DFT results

Compound, Symmetry, System, Method, Formation energy [eV/atom], expt.
Ba16ZrTi7Se32, Cm, -, HSEsol, -1.91, -
Li2VO3, C2/m, -, DFT-r2SCAN, -2.52, -
Sc7CrB16, No. 191, -, DFT-PBEsol, -0.85, -
Fe3B4, No. 71, spin polarization neglected, DFT-r2SCAN, -0.01, -
ordered Ga0.5Al0.5P, No. 115, -, r2SCAN+rVV10, -0.62, -
Zn4Cr3Sb(P2O7)4, No. 1, -, r2SCAN+U, -2.22, -
Th5Ge3, No. 193, -, r2SCAN+rVV10, -0.65, -
SrMg4Ga2, No. 65, -, revTPSS, -0.24, -
Mn5Al, Cmmm, no spin, DFT-r2SCAN, 0.33, -
SrAg2, No. 74, -, DFT-r2SCAN, -0.29, -
diyttrium triselenide, No. 206, -, DFT-HSE06, -2.14, -
Fe3Rh4Ge, No. 123, -, DFT-r2SCAN, -0.31, -
ThCu2, No. 191, -, r2SCAN+rVV10, -0.17, -
Sc2Mg2C, No. 164, -, DFT-r2SCAN, -0.36, -
Tm7Ta8AuC16, No. 2, -, DFT-r2SCAN, -0.54, -
Ag16Hg8PtGe7O32, No. 1, -, DFT-r2SCAN, -0.70, -
BiGa26N27, Fm-3m, -, r2SCANh, -0.11, -
BiSbTeSe2, R3m, -, r2SCAN+rVV10, -0.32, -
sodium scandium pyrophosphate, No. 14, -, r2SCAN+rVV10, -2.88, -
IrGe, No. 62, -, DFT-r2SCAN, -0.34, formation enthalpy -66.21 kJ/mol (direct synthesis calorimetry)
EuCu2O4, I41/a, -, DFT-r2SCAN, -1.65, -
Zr8O2N3, No. 166, -, DFT-HSE06, -1.67, -
Ni8Zn, No. 139, -, DFT-r2SCAN, -0.04, -
Zr36C18O12N, No. 12, spin polarization neglected, DFT-r2SCAN, -1.71, -
SrNi2Pt3, No. 191, -, DFT-r2SCAN, -0.51, -
manganese mononitride, No. 160, -, DFT-HSE06, -0.08, -
Ag16Mg7HgGe8O32, No. 82, -, DFT-r2SCAN, -1.39, -
Ba8Sr23IrO32, Pmmm, -, PBE0, -2.58, -
Bi24Ga7AsO48, No. 8, -, r2SCANh, -1.38, -
Pb3Zr2TiO9, P3m1, -, DFT-r2SCAN, -2.64, -
Al2Sn(BO3)2F2, I41/amd, -, DFT-HSE06, -2.78, -
Y6Bi17CrO36, No. 1, -, r2SCANh, -1.88, -